- cubic Laves phase TaCr2: LAK volume 14.1 Å³ per atom [measured: TaCr2 (P63/mmc): volume = 14.11 Å³/atom (diffraction)]
- Mg2PtAg (Fm-3m): DFT (LDA) volume 15.8 Å³ per atom
- Fr2CuAgTiS4 (C222), uniaxial strain ε = -1% along [010]: SCAN+rVV10 volume 26.5 Å³ per atom
- ZnSiN2 (R3m), P = 5 GPa: DFT-PBEsol volume 10.2 Å³ per atom
- Cu2InGaTe4 (I-4): DFT-r2SCAN volume 31.1 Å³ per atom
- Ga2GeSe (I-42d), at 8 GPa: MACE-MPA-0+D3(BJ) (machine-learned potential) volume 21.3 Å³ per atom
- Rh3Sb (I4/mmm): DFT-r2SCAN volume 15.1 Å³ per atom
- YTlSSe (P-6m2): DFT-HSE06 volume 27.7 Å³ per atom